First-principles data

vdW-DF3-opt1 gives the (0 1 0) surface plane of monoclinic yttrium scandium oxide (YScO4) (space group Cm) (3.5 Å slab) a valence band maximum below the vacuum level of 5.01 eV.
hybrid DFT (HSE06) predicts that a nanosheet of CdClI has a valence band maximum below the vacuum level of 7.14 eV.
DFT-PBEsol gives the (11-20) surface plane of 2H delafossite YCuO2 (5.3 Å slab) a valence band maximum below the vacuum level of 3.63 eV.
hybrid DFT (HSE06) predicts that the (11-20) surface plane of rhombohedral magnesium titanium nitride (MgTiN2) (space group R-3m) (7.5 Å slab) has a valence band maximum below the vacuum level of 4.63 eV.
vdW-DF3-opt2 gives the (1 0 0) surface plane of orthorhombic La2OSe2 (space group Cmc2_1) (8.3 Å slab) a valence band maximum below the vacuum level of 4.76 eV.
hybrid DFT (HSE06) predicts that the (11-20) surface of InAlAsSb (space group P3m1) (4.3 Å film) has a valence band maximum below the vacuum level of 5.72 eV.
HSE06@PBE predicts that the (001) surface of Sb2O3 (space group Pccn) (5.4 Å film) has a valence band maximum below the vacuum level of 6.46 eV.
DFT (r2SCAN) predicts that the (1 0 0) surface plane of orthorhombic AgIn2SbTe2 (space group Cmc2_1) (13.7 Å slab) has a valence band maximum below the vacuum level of 4.58 eV.
DFT (r2SCAN) gives the (1 0 0) surface plane of orthorhombic Ga3NAsSb (space group Imm2) (11.2 Å slab) a valence band maximum below the vacuum level of 4.61 eV.
hybrid DFT (HSE06) gives the (0 1 0) surface plane of orthorhombic Cs-K-Zn-Sn compound CsKZnSn (space group Ama2) (12.3 Å slab) a valence band maximum below the vacuum level of 2.33 eV.
TASK gives the (0 1 0) surface plane of orthorhombic cadmium sulfide (CdS) (space group Pmmn) (12.7 Å slab) a valence band maximum below the vacuum level of 6.18 eV. Measurements on CdS (P63mc) find an ionisation energy of 7.21 eV.
r2SCAN+D3(BJ)-ATM predicts that a nanosheet of monoclinic ordered PtS0.75Se1.25 (space group Cm) (2 layers thick) (remark: doubtful) has a valence band maximum below the vacuum level of 5.13 eV.
HISS+SOC predicts that the (0 1 0) surface plane of wolframite-type gallium tantalate (5.6 Å slab) (remark: doubtful: the cells may differ in a second way, such as a distortion that only some of them made, so their differences needn't come from the stated change) has a valence band maximum below the vacuum level of 9.24 eV.
hybrid DFT (HSE06) predicts that the (1 1 1) surface plane of cubic ceria (6.2 Å slab) has a valence band maximum below the vacuum level of 7.14 eV. In experiments on CeO2 (Fm-3m), the ionisation energy is 7.55 eV (film, (111) face, photoelectron spectroscopy).
r2SCAN+D3(BJ) gives a nanosheet of orthorhombic CuAsSe2 (space group Pnma) (2 layers thick) a valence band maximum below the vacuum level of 4.63 eV.
r2SCAN+SOC predicts that the (1 1 0) surface plane of monoclinic lithium thallium mercury telluride (LiTlHgTe2) (space group C2/m) (8.6 Å slab) has a valence band maximum below the vacuum level of 5.02 eV.
r2SCAN+D3(BJ)-ATM gives the (1 1 0) surface plane of orthorhombic KCaClBr2 (space group Cmcm) (12.1 Å slab) a valence band maximum below the vacuum level of 6.77 eV.
SCAN predicts that the (0 1 0) surface plane of monoclinic MgSiPAs (space group Cc) (16.5 Å slab) has a valence band maximum below the vacuum level of 5.50 eV.
DFT-PBEsol predicts that Bi on the Ge site in a sheet of Ge2AlTaO6 (substituted fraction x = 1/6) (remark: doubtful) has a valence band maximum below the vacuum level of 3.40 eV.
hybrid DFT (HSE06) predicts that the (010) surface of MgPb4Se5 (space group C2/m) (8.4 Å film) has a valence band maximum below the vacuum level of 5.13 eV.
hybrid DFT (HSE06) predicts that the (0 0 1) surface plane of orthorhombic ordered Mg0.5Zn0.5S (space group Pnma) (13.7 Å slab) has a valence band maximum below the vacuum level of 6.37 eV.
hybrid DFT (HSE06) predicts that S on the O site in a sheet of LaOAt (substituted fraction x = 1/8) has a valence band maximum below the vacuum level of 6.49 eV.
hybrid DFT (HSE06) gives the (1 0 0) surface plane of tetragonal lead tin sulfide (Pb4SnS5) (space group I4/m) (18.6 Å slab) (remark: doubtful: the cells may differ in a second way, such as a distortion that only some of them made, so their differences needn't come from the stated change) a valence band maximum below the vacuum level of 4.79 eV.
N12-SX gives a (10-10) film of AlSiO3 (about 8 Å thick (on the ordered crystal's own axes), with S for the outermost O) a valence band maximum below the vacuum level of 6.33 eV.
AM05 gives the (11-20) surface plane of rhombohedral CdInPS (space group R3m) (8.3 Å slab) a valence band maximum below the vacuum level of 5.57 eV.
DFT-PBEsol gives the (1 0 1) surface plane of tetragonal Rb2TeO2F4 (space group I4/m) (20.4 Å slab) a valence band maximum below the vacuum level of 6.45 eV.
DFT-PBEsol predicts that the (110) surface of Rb4HfTe4 (space group I-42m) (20.9 Å film) has a valence band maximum below the vacuum level of 4.23 eV.
hybrid DFT (HSE06) predicts that a neutral S vacancy (4-fold site) in a sheet of Sn2S3 (30-atom cell) has a valence band maximum below the vacuum level of 5.56 eV.
hybrid DFT (HSE06) predicts that the (11-20) surface plane of hexagonal Eu-Cd-Pb compound EuCdPb (space group P6_3mc) (5.0 Å slab) has a valence band maximum below the vacuum level of 3.59 eV.
rVV10 gives a nanosheet of rhombohedral Y2GeCl2 (space group R-3m) (layer count 1) a valence band maximum below the vacuum level of 4.42 eV.
hybrid DFT (HSE06) predicts that the (1 0 0) surface plane of tetragonal beryllium cadmium sulfide (BeCd3S4) (space group I-42m) (8.4 Å slab) has a valence band maximum below the vacuum level of 6.67 eV.
hybrid DFT (HSE06) gives the (100) surface of PbSnO3 (space group C2/m) (12.5 Å film) a valence band maximum below the vacuum level of 7.30 eV.